Simulation summary

* ordered Hf0.5Ti0.5GeO4 [C222, #21]: GGA-PBEsol average volume per atom 12 Å3/atom
* D019 V3Sn: GGA-PBEsol average volume per atom 15 Å3/atom; vs observed: volume 15.99 Å³/atom (diffraction)
* Ta3Si4C5Ge2 [Cm, #8]: PET-OMat-S (machine-learned potential) average volume per atom 14 Å3/atom
* BC8 Si: WC average volume per atom 18 Å3/atom; vs observed: volume 18.26 Å³/atom (diffraction)